Calculated properties

We ran r2SCAN+D3(BJ) on CuCl4 (C2/m) and found that its density is 2.658 g/cm³, its average nearest-neighbour interatomic distance is 2.142 Å, its a-axis length is 6.427 Å, its b-axis lattice constant is 12.83 Å, its unit cell dimension c is 6.394 Å and its β angle of the conventional unit cell is 103.3 degrees.
We ran hybrid DFT (HSE06) on Pd4As (P-42_1c) (remark: doubtful: it includes the strain energy of another functional's geometry) and found that its ΔEf is -0.46 eV per atom.
When the point defect Va_P× (site 3 of 4) in In2AlP2As (Cm) (36-atom host supercell, chemical potentials taken from the elemental phases) is calculated with hybrid DFT (HSE06) (remark: doubtful: it includes the strain energy of another functional's geometry), the defect formation enthalpy ΔHf is 3.16 eV.
When Ba3SiS2O3 (R3m) is calculated with SevenNet-0+D3(BJ) (machine-learned potential), the volume is 23.2 Å³/atom.
We ran DFT (r2SCAN) on Sc6Zn5Si (Cmmm) and found that its volume is 18.2 Å³/atom.
We ran r2SCAN+rVV10 on the (010) facet of Ca2MnBiO6 (C2/m) (5.6 Å thick film) (remark: not the ground state) and found that its largest on-site spin moment is 1.746 Bohr magnetons.
When Mn2FePtNi4 (Cmmm) is calculated with r2SCAN+rVV10, the volume is 12.1 Å³/atom.
When Ba4SrInAl5 (P-6m2) is calculated with hybrid DFT (HSE06), the electronic density of states near the Fermi level (within about 0.4 eV) is 0.530 states/eV per atom.
When the (100) facet of Zn2TaN3 (Cmc2_1) (4.9 Å thick film) is calculated with DFT (r2SCAN), the calculated Eg (direct) is 2.786 eV.
We ran hybrid DFT (HSE06) on the (001) facet of Y6Rh5Ga (Immm) (7.2 Å thick film) and found that its WF is 3.51 eV.
We ran HISS on the (0001) facet of Mg3YCu3 (P6_3/m) (4.4 Å thick film) (remark: doubtful: it includes the strain energy of another functional's geometry) and found that its surface formation energy is 1.05 J m⁻².
We ran DFT (r2SCAN) on the point defect Va_Ba× in Ba2TiNbO6 (Fm-3m) (cell size N_atoms = 40) and found that its average outward relaxation of the first-neighbor shell around the defect is 0.045 Å and its greatest distance moved by any host atom is 0.116 Å.
We ran rVV10 on the point defect Zr_Te× (site 4 of 7) in HfZr3STe7 (P3m1) (48-atom host supercell, chemical potentials taken from the elemental phases) and found that its defect formation enthalpy ΔHf is 2.97 eV.
When the (11-20) facet of MgHf4InN2 (P-6m2) (8.0 Å thick film) is calculated with DFT (r2SCAN), the WF is 3.38 eV.
When La3ZnCd2Ga9 (F222) is calculated with DFT (PBEsol) (remark: doubtful: it relaxed to a cell whose proportions differ from the given one's by over 8%), the ΔEf is -0.51 eV per atom.
When La2Pd2SiGe3 (Amm2) is calculated with optB88-vdW, the calculated energy gap is 0.00 eV.
We ran DFT (r2SCAN) on the point defect Li_Mg in CaMgScIn (F-43m) (1/8 substitution) and found that its ΔE_sub is -0.01 eV.
When the (100) facet of YFeCrSi2 (I-4m2) (7.7 Å thick film) is calculated with DFT (LDA), the WF is 4.44 eV.
We ran r2SCAN+rVV10 on the point defect Bi_Fe× in Ba3Fe2BiO9 (P-3m1) (30-atom host supercell, chemical potentials taken from the elemental phases) (remark: doubtful: it includes the strain energy of another functional's geometry) and found that its defect formation enthalpy ΔHf is 1.34 eV.
We ran PET-MAD-S 1.6 (machine-learned potential) on IrRh2Al3 (P4/mmm) and found that its volume is 13.3 Å³/atom.
When the point defect Ga_Zn (site 1 of 2) in CdZn2Se3 (P3m1) (1/8 substitution) is calculated with DFT (LDA) (remark: doubtful: it includes the strain energy of another functional's geometry), the ΔE_sub is 1.06 eV.
We ran DFT (LDA) on Sc substituting for Ca in SrCaGaSi (Amm2) (1 in 7) and found that its electronic density of states near the Fermi level (within about 0.4 eV) is 0.453 states/eV per atom.
When La2Ag2SiSn (P3m1) is calculated with hybrid DFT (HSE06), the electronic density of states near the Fermi level (within about 0.2 eV) is 0.126 states/eV per atom.
We ran DFT (r2SCAN) on IrCu (C2/m) and found that its shortest interatomic contact is 2.530 Å.
We ran HSEsol on a film, in (001) orientation, of Sr5Sn2 (≈8 Å thick, Sn → Pb substitution at the outermost Sn sites) and found that its ionization energy is 3.07 eV.
When the (10-10) facet of Rb2NaRhCl6 (P-3m1) (12.0 Å thick film) is calculated with DFT (r2SCAN), the CBM depth below vacuum is 3.46 eV.
In experiments on bulk TeO3 (VF3-type rhombohedral (phase I, beta-TeO3), R-3c), the band gap is 3.25 eV (powder). We ran r2SCAN+D4 on the (10-10) facet of β-TeO3 (5.7 Å thick film) and found that its calculated energy gap is 1.41 eV.
We ran MS-B86bl on a neutral Te-on-Sb antisite in Y2SbTe (R-3m) (28-atom cell) and found that its electronic density of states near the Fermi level (within about 0.4 eV) is 0.398 states/eV per atom.
In the lab, Nb5Cu4Si4 (I4/m) shows a = 10.191, c = 3.6 Å (diffraction). When Nb5Cu4Si4 (I4/m) is calculated with DFT (r2SCAN), the a-axis length is 10.18 Å and the unit cell dimension c is 3.593 Å.
We ran DFT (PBEsol) on SrMnSi (P4/nmm) and found that its vt (polycrystal) is 2.478 km/s and its Debye characteristic temperature from elastic data is 286.3 K.
We ran hybrid DFT (HSE06) on Nb substituting for Fe (next to 4 Al and 4 Fe) in Fe3Al (Fm-3m) (1 in 24) and found that its electronic density of states near the Fermi level (within about 0.4 eV) is 0.287 states/eV per atom, its spin polarization around the Fermi energy is -35.46 %, its net spin magnetic moment per cell is 58.76 Bohr magnetons and its largest on-site spin moment is 2.924 Bohr magnetons.
We ran DFT (r2SCAN) on the (11-20) facet of ordered InP0.75Sb0.25 (R3m) (6.4 Å thick film) and found that its surface formation energy is 0.61 J m⁻².